With r2SCAN+rVV10, we obtain for a (021)-oriented surface of Ca3Au intermetallic (Pnma) an E_vac − E_F of 2.92 eV.
With r²SCAN, we obtain for a (21-31)-oriented surface of cobalt gallium germanide (Co4GaGe3) (R3) an E_surf of 1.50 J m-2.
With r²SCAN, we obtain for a (312)-oriented surface of dichromium boride (Cr2B) (I4/mcm) (no spin) an E_surf of 3.79 J m-2.
Calculations on Cu2GaAlSe2S2 (C2) with derived from AMSET without the carriers' screening of phonons (r2SCAN's bands fitted to HSE06's, with spin-orbit coupling), and from the phonons' Boltzmann equation (r2SCAN) yield an n-type zT_max at 900 K with κ_lat extrapolated from 300 K of 0.309.
With r²SCAN, we obtain for barium hafnium oxide (Ba2Hf7O16) (R-3) a theoretical density of 9.14 g/cc, a formation energy with respect to competing phases of 46 meV/atom and a cohesive energy (E_coh) of 7.46 eV per atom.
Calculations on V2O3(OH)2 (C2/m) with r2SCAN+rVV10 yield a largest atomic magnetic moment of 0.78 μ_B, a saturation magnetisation μ_0M_s of 0.28 T and an energy advantage of parallel spin alignment over the best alternative arrangement of 2 meV per magnetic atom.
With r²SCAN, we obtain for ScCo2 intermetallic (Fd-3m) a formation energy of -0.28 eV per atom. When ScCo2 (Fd-3m) is measured, the formation enthalpy is -97.49 kJ/mol (powder, direct synthesis calorimetry).
Calculations on bismite (bismuth sesquioxide) with Boltzmann equation in r2SCAN+rVV10 yield a fractional contribution of intermode tunnelling to κ_ph at T = 300 K from the phonon Boltzmann equation in r2SCAN of 19.38 %, a ratio of κ_L in the most conductive direction to that in the least conductive at 300 K (Boltzmann transport, r²SCAN) of 1.50, a smallest principal value of the lattice thermal conductivity tensor at 300 K from the Boltzmann transport equation with r²SCAN of 1.70 W/m·K, an average relative linewidth ⟨Γ/ω⟩ at 300 K from the r2SCAN phonon Boltzmann equation of 4.19 %, an average lattice thermal conductivity at 300 K from the Boltzmann transport equation with r2SCAN of 2.13 W/m·K and a mean phonon thermal conductivity κ_ph at 300 K and 20 nm grain size calculated using r2SCAN with van der Waals corrections of 1.31 W/m·K.
Calculations on mercury zinc telluride (HgZn2Te3) (Cc) with DD-r2SCANH with spin-orbit coupling yield a calculated E_gap of 1.26 eV.
Calculations on barium copper scandium telluride (BaCuScTe3) (Cmcm) with Boltzmann equation in the hybrid HSE06 yield a relative coherence contribution to the lattice thermal conductivity at 300 K (BTE, HSE06) of 8.42 %, a max/min LTC anisotropy at 300 K (DFT-HSE06 + BTE) of 2.56, a κ_L along the lowest-κ direction at 300 K (HSE06, BTE) of 0.96 W/m·K, a mean relative phonon linewidth at 300 K (BTE, HSE06) of 3.16 %, a HSE06-BTE ⟨κ_l⟩ at 300 K of 1.57 W/m·K and an average lattice thermal conductivity at 300 K for a grain size of 20 nm (HSE06) of 0.932 W/m·K.
Calculations on strontium calcium oxide (SrCa2O3) (P-3m1) with Boltzmann equation in r2SCAN yield a fractional contribution of intermode tunnelling to κ_ph at T = 300 K from the phonon Boltzmann equation in r2SCAN of 2.77 %, a ratio of κ_L in the most conductive direction to that in the least conductive at 300 K (Boltzmann transport, r²SCAN) of 1.15, a lowest directional κ_L at 300 K (r2SCAN) of 8.28 W/m·K, an average relative linewidth ⟨Γ/ω⟩ at 300 K from the r2SCAN phonon Boltzmann equation of 2.12 % and an average lattice thermal conductivity at 300 K from the Boltzmann transport equation with r2SCAN of 9.10 W/m·K.
With r²SCAN, we obtain for Chevrel-phase Mo3Se4 a net spin moment of 0.00 Bohr magnetons per atom.
With r²SCAN, we obtain for BiNiO(AsO4) (P-1) (remark: without scattering by spins) an aa component of the lattice thermal conductivity tensor at 300 K (BTE with r2SCAN force constants) of 5.24 W/m·K, a phonon thermal conductivity along b at 300 K from r²SCAN Boltzmann transport calculations of 4.65 W/m·K, a lattice thermal conductivity along [001] at 300 K obtained by solving the BTE with r2SCAN force constants of 4.88 W/m·K, a mean κ_lat at 300 K with no phonon–isotope scattering (r2SCAN phonon BTE) of 4.89 W/m·K and a max. principal κ_L (300 K, BTE, r2SCAN) of 5.62 W/m·K.
Calculations on K2AgP (Cmcm) (temperature: 300, mass of: K, mass: 23.0) with Boltzmann equation in r2SCAN, with K's mass set to 23 yield a wave-like tunneling fraction of the lattice thermal conductivity at 300 K from the Boltzmann transport equation in r2SCAN with the mass of one element altered of 8.79 %, a four-phonon scattering fraction for heat-carrying modes at 300 K from the Boltzmann transport equation with r2SCAN and an altered atomic mass for one element of 11.8 %, a mean free path Λ_50 at which the normalized cumulative κ_lat reaches 0.5 (r²SCAN BTE, one element's mass modified, T = 300 K) of 10.5 nm, an a-axis lattice thermal conductivity κ_lat at 300 K with mass substitution on one element (r2SCAN, phonon BTE) of 1.89 W/m·K, a b-axis lattice thermal conductivity at 300 K (BTE, r2SCAN) with the atomic mass of one element changed of 1.54 W/m·K and a c-axis lattice thermal conductivity at 300 K from the Boltzmann transport equation in r2SCAN with the atomic mass of one element altered of 2.19 W/m·K.
Calculations on lithium titanosilicate (Li2TiSiO5) (Pnma) with r²SCAN yield a formation energy of -2.95 eV per atom.
Calculations on double perovskite Ca2InTaO6 with HSE06 yield a net spin moment of 0.00 Bohr magnetons per atom.
Calculations on Mg(IO3)2 (P21) with r2SCAN+U yield a net spin moment of 0.00 Bohr magnetons per atom.
Calculations on SrPd2Ag3 intermetallic (P6/mmm) with r²SCAN yield an incompressibility of 89 GPa.
Calculations on CdAl4Sb4S (Cm) with the Wannier-Mott model (on r2SCAN's masses and permittivity) (remark: by the Wannier-Mott model) yield a calculated E_b of the optical-gap exciton of 0.01 eV.
Calculations on manganese gallium oxide (Mn3Ga2O8) (C2/m) (start: r²SCAN) with spin-polarised G₀W₀@r2SCAN yield an energy of the lowest unoccupied d state above the CBM (G0W0 from r2SCAN) of 0.00 eV.
With r2SCAN+rVV10, we obtain for Ta13W3 intermetallic (Amm2) a cell volume per atom of 17.4 Å3/atom.
With r2SCAN+rVV10, we obtain for calcium yttrium mercury telluride (CaY4Hg2Te2) (Cmce) a net spin moment of 0.00 Bohr magnetons per atom.
With HSE06, we obtain for stannite-type CuZn2GaSe4 a BTE-calculated a-axis lattice thermal conductivity κ_L at T = 300 K at the HSE06 level of 8.12 W/m·K, a κ_ph,b (300 K, HSE06 BTE) of 8.12 W/m·K, a BTE-predicted c-direction phonon thermal conductivity κ_ph at 300 K in HSE06 of 9.21 W/m·K, a phonon MFP at 50% of cumulative κ_L at 300 K from the HSE06 Boltzmann transport equation of 132.8 nm, an orientation-averaged phonon thermal conductivity at 300 K excluding phonon-isotope scattering (BTE with the HSE06 hybrid functional) of 8.62 W/m·K and a four-phonon scattering fraction for heat-carrying phonons at 300 K (BTE, HSE06) of 13.0 %.
With r²SCAN, we obtain for chromium titanium telluride (Cr2TiTe4) (C2/m) a formation energy of -0.61 eV per atom.
Calculations on Sc3MgIr2 (P-3m1) (spin-orbit: if heavy) with the bands' velocities (r2SCAN, with PBEsol's spin-orbit correction) yield a plasma energy ħω_p calculated with r2SCAN, including any SOC shift of 3.25 eV.
With r²SCAN, we obtain for Cu2PSe3 (Imm2) a formation energy of -0.15 eV per atom.
With r²SCAN, we obtain for tantalum cobalt carbide (Ta2Co6C) (Fm-3m) a theoretical density of 12.18 g/cc, a formation energy with respect to competing phases of 166 meV/atom, a cohesive energy (E_coh) of 5.83 eV per atom and a N(E_F) of 0.09 per eV per atom.
With r²SCAN, we obtain for HfCrAl intermetallic (Amm2) a net spin moment of 0.39 Bohr magnetons per atom.
With r²SCAN, we obtain for Zr2TiRh3 intermetallic (Immm) a 300 K resistivity of 8-nm-wide square nanowires from r2SCAN, corrected for spin-orbit interaction where applicable of 24.6 μΩ·cm, a τ_Drude (300 K, r2SCAN, SOC-corrected where applicable) of 22.8 fs, a phonon-limited resistivity at 77 K from the Ziman formula (r2SCAN, including any spin-orbit correction) of 2.44 μΩ·cm, a plasma energy ħω_p calculated with r2SCAN, including any SOC shift of 3.71 eV, a phonon-limited temperature coefficient of resistivity α (300 K) of 0.362 % per K and a resistivity anisotropy ρ_max/ρ_min (r2SCAN, with any spin-orbit correction) of 3.08.
Calculations on AgHgAsS3 (Cc) with at 0 K, r2SCAN+rVV10 yield a maximum r_ij^S of 11.48 pm/V, a max. n³r^S of 249.2 pm/V and a n³r^S/ε in the optimum orientation (ε ∥ applied field) of 12.66 pm/V.
Calculations on CuZn2GaTe4 (I-42m) with HSEsol yield a cell volume per atom of 27.3 Å3/atom.
Calculations on manganese iridium oxide (MnIrO4) (Cmmm) with r2SCAN+rVV10 yield a formation energy of -1.50 eV per atom.